Crystal & Space group & System & Theory & Remark & Result & experiment \\
\hline
yttrium scandium indium nitride Y$_3$Sc$_2$InN$_6$ & P2/m, no. 10 & neutral Sc-on-Y antisite (ScY) (site 1 of 2), 24 atoms per supercell & MS2 & - & calculated maximum gap around the Fermi energy 0.711 eV; calculated highest occupied to lowest unoccupied eigenvalue gap 0.711 eV & - \\
Al$_5$GaP$_2$As$_4$ & P3m1, no. 156 & neutral Ga-on-Al antisite (GaAl) (site 5 of 5), 48 atoms per supercell & r²SCANh & - & calculated maximum gap around the Fermi energy 2.163 eV; calculated highest occupied to lowest unoccupied eigenvalue gap 2.163 eV & - \\
cesium lithium manganese telluride CsLiMnTe$_2$ & I$\bar{4}$m2, no. 119 & neutral interstitial Li (Li$_{\mathrm{i}}$), 45 atoms per supercell & DD-r²SCANH & not the ground state & calculated maximum gap around the Fermi energy 2.238 eV; calculated highest occupied to lowest unoccupied eigenvalue gap 0.520 eV; net spin magnetic moment per cell 44 Bohr magnetons; largest on-site spin moment 4.492 Bohr magnetons & - \\
sodium iridium sulfide NaIrS$_2$ & P$\bar{3}$m1, no. 164 & neutral Ir-site vacancy (VIr), 36 atoms per supercell & DFT (PBEsol) & - & calculated maximum gap around the Fermi energy 0.825 eV; calculated highest occupied to lowest unoccupied eigenvalue gap 0.000 eV & - \\
paratellurite (tellurium dioxide) & - & Li dopant on a Te site (LiTe), Li doping level: 25% & hybrid DFT (HSE06) & - & calculated maximum gap around the Fermi energy 1.528 eV; calculated highest occupied to lowest unoccupied eigenvalue gap 0.000 eV & undoped TeO2 (α, P41212): optical gap = 3.75 eV \\
lanthanum gallium telluride La$_5$GaTe$_8$ & I$\bar{4}$, no. 82 & Sr dopant on a La site (SrLa) (site 2 of 2), 1 in every 10 substituted & optB88-vdW & - & calculated maximum gap around the Fermi energy 0.700 eV; calculated highest occupied to lowest unoccupied eigenvalue gap 0.000 eV & - \\
barium lead sulfide BaPb$_2$S$_3$ & P$\bar{3}$m1, no. 164 & P dopant on a S site (PS) (next to 3 Ba and 3 Pb), P doping level: 16.7% & r²SCANh & - & calculated maximum gap around the Fermi energy 1.060 eV; calculated highest occupied to lowest unoccupied eigenvalue gap 0.000 eV & - \\
SnMgC$_2$O$_6$ & R$\bar{3}$, no. 148 & neutral Sn-site vacancy (VSn), 40 atoms per supercell & DSH & - & calculated maximum gap around the Fermi energy 4.908 eV; calculated highest occupied to lowest unoccupied eigenvalue gap 4.908 eV & - \\
francium sodium copper phosphide FrNa$_2$Cu$_3$P$_2$ & R$\bar{3}$m, no. 166 & neutral P-on-Cu antisite (PCu), 32 atoms per supercell & hybrid DFT (HSE06) & - & calculated maximum gap around the Fermi energy 0.687 eV; calculated highest occupied to lowest unoccupied eigenvalue gap 0.000 eV & - \\
BaCdOPo & P63mc & neutral O vacancy, 32-atom cell & WC & - & calculated maximum gap around the Fermi energy 0.790 eV; calculated highest occupied to lowest unoccupied eigenvalue gap 0.790 eV & - \\
lead tin zinc sulfide PbSn$_2$ZnS$_4$ & Cm, no. 8 & neutral S-site vacancy (VS) (site 4 of 4), 32 atoms per supercell & DSH & - & calculated maximum gap around the Fermi energy 1.231 eV; calculated highest occupied to lowest unoccupied eigenvalue gap 1.231 eV & - \\
potassium gold silver oxide K$_2$AuAgO$_4$ & Amm2, no. 38 & neutral Au-site vacancy (VAu), 32 atoms per supercell & hybrid DFT (HSE06) & - & calculated maximum gap around the Fermi energy 1.004 eV; calculated highest occupied to lowest unoccupied eigenvalue gap 1.004 eV; net spin magnetic moment per cell 3 Bohr magnetons; largest on-site spin moment 0.848 Bohr magnetons & - \\
ferroelectric LiTaO3 & R3c & Se substituting for O, 1 in 24 & DFT (r2SCAN) & doubtful: the cell isn't fully relaxed & calculated maximum gap around the Fermi energy 2.305 eV; calculated highest occupied to lowest unoccupied eigenvalue gap 2.305 eV & undoped LiTaO3 (near-stoichiometric ferroelectric LiTaO3, R3c): optical gap = 4.7 eV (UV-visible-NIR absorption) \\
Pb2CdSeTe2 & P-3m1 & - & SCAN & - & calculated maximum gap around the Fermi energy 0.309 eV; calculated highest occupied to lowest unoccupied eigenvalue gap 0.309 eV & - \\
TlHSnF$_6$ & P1, no. 1 & Sb dopant on a Sn site (SbSn), 1 in every 4 substituted & hybrid DFT (HSE06) & - & calculated maximum gap around the Fermi energy 2.183 eV; calculated highest occupied to lowest unoccupied eigenvalue gap 1.807 eV; net spin magnetic moment per cell 1 Bohr magnetons; largest on-site spin moment 0.440 Bohr magnetons & - \\
Pt3TeS2Se3 & - & sheet & WC & - & calculated maximum gap around the Fermi energy 1.286 eV; calculated highest occupied to lowest unoccupied eigenvalue gap 1.286 eV & - \\
Zn$_2$Cd$_2$STe$_3$ & Amm2, no. 38 & - & hybrid DFT (HSE06) & - & calculated maximum gap around the Fermi energy 1.198 eV; calculated highest occupied to lowest unoccupied eigenvalue gap 1.198 eV & - \\
RbCsTeSe & P3m1, no. 156 & As dopant on a Te site (AsTe), 1 in every 9 substituted & TM & - & calculated maximum gap around the Fermi energy 0.502 eV; calculated highest occupied to lowest unoccupied eigenvalue gap 0.000 eV & - \\
GaInSSe & P2/m, no. 10 & Pb dopant on an In site (PbIn), 1 in every 8 substituted & MVS & - & calculated maximum gap around the Fermi energy 0.911 eV; calculated highest occupied to lowest unoccupied eigenvalue gap 0.000 eV & - \\
AgZn2AlS4 & I-42m & Ga substituting for Al, 1 in 4 & r²SCAN+rVV10 & - & calculated maximum gap around the Fermi energy 2.313 eV; calculated highest occupied to lowest unoccupied eigenvalue gap 2.313 eV & - \\
Ti-Mn-Pt-Al compound TiMnPtAl & F$\bar{4}$3m, no. 216 & Co dopant on a Pt site (CoPt), 1 in every 8 substituted & hybrid DFT (HSE06) & - & calculated maximum gap around the Fermi energy 0.371 eV; calculated highest occupied to lowest unoccupied eigenvalue gap 0.371 eV; net spin magnetic moment per cell 5 Bohr magnetons; largest on-site spin moment 4.303 Bohr magnetons & - \\
indium gallium aluminum nitride In$_4$GaAl$_2$N$_7$ & Cm, no. 8 & - & DD-RSH-CAM & - & calculated maximum gap around the Fermi energy 1.940 eV; calculated highest occupied to lowest unoccupied eigenvalue gap 1.940 eV & - \\
In$_7$P$_5$Sb$_2$ & P1, no. 1 & Cd dopant on an In site (CdIn) (site 1 of 7), 1 in every 14 substituted & hybrid DFT (HSE06) & - & calculated maximum gap around the Fermi energy 0.524 eV; calculated highest occupied to lowest unoccupied eigenvalue gap 0.000 eV & - \\
Sc5In3N8 & Pmmm & neutral N vacancy (site 3 of 4), 32-atom cell & hybrid DFT (HSE06) & - & calculated maximum gap around the Fermi energy 1.106 eV; calculated highest occupied to lowest unoccupied eigenvalue gap 0.000 eV & - \\
CuLa$_2$SbS$_5$ & Ima2, no. 46 & Ge dopant on a Sb site (GeSb), 1 in every 4 substituted & DFT (LDA) & - & calculated maximum gap around the Fermi energy 1.407 eV; calculated highest occupied to lowest unoccupied eigenvalue gap 0.000 eV & undoped CuLa2SbS5 (Ima2): band gap = 2.06 eV \\
zinc blende beryllium sulfide & - & - & TASK & - & calculated maximum gap around the Fermi energy 4.357 eV; calculated highest occupied to lowest unoccupied eigenvalue gap 4.357 eV & band gap = 5.5 eV \\
gallium aluminum nitride Ga$_2$AlN$_3$ & Pm, no. 6 & neutral Al-on-Ga antisite (AlGa) (site 3 of 4), 24 atoms per supercell & DFT (r2SCAN) & - & calculated maximum gap around the Fermi energy 3.057 eV; calculated highest occupied to lowest unoccupied eigenvalue gap 3.057 eV & Ga2AlN3 (alloy, P63mc): band gap = 4.09 eV (film, photoluminescence peak) \\
Sr3Bi2 & R-3 & Sb substituting for Bi, 1 in 12 & PBE0+SOC & doubtful: the k-mesh, or the interpolation on it, may be too coarse & calculated maximum gap around the Fermi energy 0.514 eV; calculated highest occupied to lowest unoccupied eigenvalue gap 0.514 eV & - \\
zinc molybdenum nitride Zn$_3$MoN$_4$ & Pmn2$_1$, no. 31 & vanadium dopant on a Mo site, 1 in every 4 substituted & r²SCAN+rVV10+SOC & - & calculated maximum gap around the Fermi energy 2.366 eV; calculated highest occupied to lowest unoccupied eigenvalue gap 0.000 eV & - \\
lead cadmium telluride PbCd$_2$Te$_3$ & Pmn2$_1$, no. 31 & - & hybrid DFT (HSE06) & - & calculated maximum gap around the Fermi energy 1.827 eV; calculated highest occupied to lowest unoccupied eigenvalue gap 1.827 eV & - \\
Ga$_5$P$_4$Sb & Cm, no. 8 & Pb dopant on a Ga site (PbGa) (site 3 of 5), 1 in every 15 substituted & hybrid DFT (HSE06) & - & calculated maximum gap around the Fermi energy 0.679 eV; calculated highest occupied to lowest unoccupied eigenvalue gap 0.000 eV & - \\
beta-lead(II) oxide & - & Re dopant on a Pb site (RePb), 1 in every 16 substituted & hybrid DFT (HSE06) & doubtful & calculated maximum gap around the Fermi energy 0.790 eV & undoped PbO (orthorhombic, Pbcm): band gap = 2.7 eV (indirect) \\